| Formula | Space group | System | Theory | Remark | Result | experiment |
|---|---|---|---|---|---|---|
| ScVSi | P4/nmm | - | r2SCAN+D3(BJ) | - | N(E) within ~0.4 eV of EF 0.619 states/eV per atom; spin polarisation in the vicinity of the Fermi level 8.23 %; largest local spin magnetic moment μ_spin 0.222 Bohr magnetons | - |
| L10 NiPt | - | - | DFT-LDA | - | N(E) within ~0.4 eV of EF 1.681 states/eV per atom; spin polarisation in the vicinity of the Fermi level -24.43 %; largest local spin magnetic moment μ_spin 0.588 Bohr magnetons | Ni0.5Pt0.5 (alloy, Fm-3m): ordered moment = 0.28 μB (for Ni, magnetic diffuse neutron scattering) |
| Sc4Bi3Te | Cmmm | - | HSE06 hybrid DFT | - | N(E) within ~0.4 eV of EF 0.316 states/eV per atom; polycrystalline shear modulus in the Voigt-Reuss-Hill approximation 38.33 GPa; modulus of elasticity (Hill average) 96.32 GPa; ν_VRH 0.256; longitudinal sound speed in the polycrystalline material 3.994 km s⁻¹; polycrystalline shear wave velocity 2.286 km s⁻¹ | - |
| Ti2Ag5Au | Cmmm | - | DFT (PBEsol) | - | N(E) within ~0.4 eV of EF 0.852 states/eV per atom; spin polarisation in the vicinity of the Fermi level 12.20 %; polycrystalline shear modulus in the Voigt-Reuss-Hill approximation 48.11 GPa; modulus of elasticity (Hill average) 129.4 GPa; maximum zone-centre phonon frequency ω_max of the modelled cell 220.8 1/cm; largest local spin magnetic moment μ_spin 0.476 Bohr magnetons | - |
| Mg3Ni5PdSb3 | Imm2 | - | GAM | - | N(E) within ~0.4 eV of EF 0.446 states/eV per atom; mixing enthalpy with respect to Fm-3m MgPd2Sb and Fm-3m MgNi2Sb 18.03 meV atom⁻¹ | - |
| Y2Ag5PtP2 | Fmm2 | - | DFT (PBEsol) | - | N(E) within ~0.4 eV of EF 0.321 states/eV per atom; polycrystalline shear modulus in the Voigt-Reuss-Hill approximation 36.56 GPa; modulus of elasticity (Hill average) 98.24 GPa; maximum zone-centre phonon frequency ω_max of the modelled cell 349.0 1/cm; mixing enthalpy with respect to P4mm YPt3P and P4mm YAg3P 16.39 meV atom⁻¹; ν_VRH 0.344 | - |
| Sr2La4Pd3Pt3 | I4/mmm | - | r2SCAN meta-GGA | - | N(E) within ~0.4 eV of EF 0.534 states/eV per atom | - |
| Sc2C | Fd-3m | in the Hf2C lattice | MS-PBEl | - | N(E) within ~0.4 eV of EF 0.558 states/eV per atom | - |
| Ti6FeRuRh4 | I4/mmm | - | r2SCAN meta-GGA | - | N(E) within ~0.4 eV of EF 0.848 states/eV per atom; maximum zone-centre phonon frequency ω_max of the modelled cell 302.6 1/cm; mixing enthalpy with respect to P4/mmm Ti3FeRh2 and P4/mmm Ti3RuRh2 5.891 meV atom⁻¹ | - |
| ordered Hf0.75Zr1.25Al | Cm | - | HISS | - | N(E) within ~0.4 eV of EF 0.366 states/eV per atom; mixing enthalpy with respect to P-62m Zr2Al and P-62m Hf2Al -0.108 meV atom⁻¹ | - |
| Ti3AuN2 | P63/mmc | - | MS2 | - | N(E) within ~0.4 eV of EF 0.547 states/eV per atom | - |
| CuSeO3 | P21/m | in the AgSeO3 lattice | r2SCAN meta-GGA | - | N(E) within ~0.4 eV of EF 0.188 states/eV per atom; spin polarisation in the vicinity of the Fermi level -53.02 %; largest local spin magnetic moment μ_spin 0.606 Bohr magnetons | CuSeO3 (P21/c): ordered moment = 0.73 μB (for Cu, the larger of two copper sites' moments, at 1.5 K, by neutron diffraction, on a powder and a single crystal) |
| NbSn3S8 | P-3m1 | at 2 GPa | DFT-LDA | - | N(E) within ~0.4 eV of EF 0.315 states/eV per atom | - |
| Cu4AlGaS6 | Cm | - | DFT-LDA | - | N(E) within ~0.4 eV of EF 0.509 states/eV per atom | - |
| HfZrIr4Ga2 | Cmmm | - | DFT-LDA | - | N(E) within ~0.4 eV of EF 0.250 states/eV per atom | - |
| Ru2NiPdP2 | P-4m2 | - | DFT (PBEsol) | doubtful | N(E) within ~0.4 eV of EF 0.522 states/eV per atom | - |